Calculated properties

PET-OMATPES (a learned potential that was trained on r2SCAN), at its own relaxed structure and not DFT's run on α-BeH2 in #72 finished: mean atomic volume = 8 Å³ per atom; vs lab value: volume 8.09 Å³/atom (diffraction)
revPBE+D3 run on hexagonal WC in P-6m2 finished: mean atomic volume = 10 Å³ per atom; vs lab value: volume 10.32 Å³/atom (diffraction)